{"formula": "La-Au-In compound La6AuIn2", "sg": "P-62m, #189", "xc": "DFT-PBEsol", "bulk modulus [GPa]": 42}
{"formula": "CO2-III", "sg": "Cmce, #64", "xc": "r2SCAN+D3", "strongest Raman line above 50 cm⁻¹ [cm⁻¹]": 123, "scattering efficiency of the strongest Raman line above 50 cm⁻¹ [10⁻⁹ per cm and steradian]": 120.3, "scattering efficiency of all the Raman lines above 50 cm⁻¹, longitudinal ones aside [10⁻⁹ per cm and steradian]": 251.7, "share of the strongest Raman line in the spectrum's area [%]": 48, "highest vibration at Γ, without the longitudinal shift [cm⁻¹]": 2390, "measured": "CO2 (alpha-CO2 (cubic), Pa-3): highest zone-centre phonon 2344 cm⁻¹ (film, 65 K, infrared transmission spectroscopy)"}
{"formula": "Y2Bi4O8Te", "sg": "P4/mmm, #123", "case": "(001) surface", "xc": "DFT (r2SCAN)", "surface energy [J/m2]": 0.31}
{"formula": "Li5AgIn4Al2Te12", "sg": "C2", "case": "(150) surface", "xc": "DFT (r2SCAN)", "surface energy [J/m2]": 0.37}
{"formula": "Nb-Ni-Rh-Zn compound Nb2Ni3RhZn2", "sg": "Pn-3m, #224", "xc": "DFT (r2SCAN)", "formation energy [eV/atom]": -0.27}
{"formula": "barium indium telluride (BaIn2Te2)", "sg": "R-3m, #166", "case": "(0001) surface", "xc": "r2SCAN+rVV10", "surface energy [J/m2]": 0.34}
{"formula": "SnAsP", "sg": "Pbam, #55", "xc": "r2SCAN+rVV10", "formation energy [eV/atom]": -0.02}
{"formula": "calcium tantalum nitride (Ca3Ta4N8)", "sg": "R-3m, #166", "xc": "DFT (r2SCAN)", "density [g/cm³]": 8.37, "energy above competing phases [meV/atom]": 26, "cohesive energy [eV/atom]": 6.49, "states at Fermi level [per eV per atom]": 0.21}
{"formula": "Pr-Ni compound PrNi2", "sg": "Fd-3m, #227", "xc": "DFT (r2SCAN)", "shear modulus [GPa]": 38, "Young's modulus [GPa]": 102}
{"formula": "Be4GaO4N", "sg": "Imm2, #44", "xc": "DFT (r2SCAN)", "bulk modulus [GPa]": 206}
{"formula": "Co2TaAl", "sg": "Fm-3m", "xc": "DFT (r2SCAN)", "bulk modulus [GPa]": 215}
{"formula": "Rb11Ag3O5", "sg": "R3m", "xc": "r2SCAN+rVV10", "shear modulus [GPa]": 11, "Young's modulus [GPa]": 28}